Computed values

Crystal & Space group & Case & Theory & Result & experimental value \\
\hline
Mo2SBr2 & Cmcm & - & r2SCAN+D3(BJ) & lattice constant a 17.40 Å; lattice constant b 6.612 Å; lattice constant c 11.96 Å & a = 17.27, b = 6.58, c = 11.9 Å (single crystal, 297 K, single-crystal X-ray diffraction, on the paper's own axes) \\
K2ZrO3 & Pnma & - & DFT (r2SCAN) & lattice constant a 5.884 Å; lattice constant b 10.45 Å; lattice constant c 6.956 Å & a = 5.93, b = 10.48, c = 7.03 Å (diffraction, on the paper's own axes) \\
Be-Mn compound Be$_3$Mn & Pm$\bar{3}$m & - & DFT (PBEsol) & lattice constant a 3.224 Å; density 4.064 g/cm³; mean distance to the nearest neighbour 2.279 Å; shortest distance between two atoms 2.279 Å & - \\
cubic calcium fluoride & - & - & DFT (PBEsol) & lattice constant a 5.419 Å; density 3.258 g/cm³; mean distance to the nearest neighbour 2.347 Å; mean distance from Ca to its 8 nearest neighbours 2.347 Å & a = 5.463 Å (fluorite type), density 3.18 g/cm³ (cubic, 293 K) \\
hafnium niobium titanium silicide (Hf$_2$NbTi$_5$Si$_8$) & Pmm2 & Na on the Hf site (NaHf) (site 1 of 2), 1 in 4 & DFT (r2SCAN) & lattice constant a 3.627 Å; lattice constant b 7.605 Å; lattice constant c 9.104 Å; mean distance from the doped site to its 12 nearest neighbours 2.963 Å; change in volume per atom 0.637 % & - \\
zirconium tantalum carbide (ZrTaC$_2$) & R$\bar{3}$m & N on the C site (NC), 1 in 14 & DFT (PBEsol) & lattice constant a 3.206 Å; lattice constant c 15.79 Å; mean distance from the doped site to its 6 nearest neighbours 2.288 Å; change in volume per atom -0.377 % & - \\
molybdenum nickel silicide (MoNiSi) & F$\bar{4}$3m & Ga on the Si site (GaSi), 12.5% Ga & DFT (PBEsol) & lattice constant a 5.549 Å; mean distance from the doped site to its 4 nearest neighbours 2.460 Å; change in volume per atom 0.513 % & - \\
marcasite-type ruthenium diantimonide & - & under -2.4% of biaxial strain in the (001) plane & DFT (PBE) & lattice constant a 5.874 Å; lattice constant b 6.581 Å; lattice constant c 3.279 Å & RuSb2 (Pnnm): a = 5.951, b = 6.674, c = 3.179 Å (X-ray diffraction, on the paper's own axes) \\
indium gallium aluminum antimonide (In$_4$GaAlSb$_6$) & Pm & - & DFT (r2SCAN) & lattice constant a 7.874 Å; lattice constant b 4.539 Å; lattice constant c 11.12 Å & - \\
CdHfAs2O8 & I-4m2 & - & DFT (PBEsol) & lattice constant a 6.904 Å; lattice constant c 6.180 Å & - \\
TiZrSiGe & P2$_1$/m & - & DFT (PBEsol) & lattice constant a 5.189 Å; lattice constant b 3.703 Å; lattice constant c 7.315 Å; density 6.042 g/cm³; mean distance to the nearest neighbour 2.572 Å; β of the conventional cell 110.3 ° & - \\
In$_4$P$_3$As & R3m & Ga on the In site (GaIn) (site 4 of 4), 1 in 16 & DFT (r2SCAN) & lattice constant a 4.191 Å; lattice constant c 41.07 Å; mean distance from the doped site to its 4 nearest neighbours 2.428 Å; change in volume per atom -1.410 % & - \\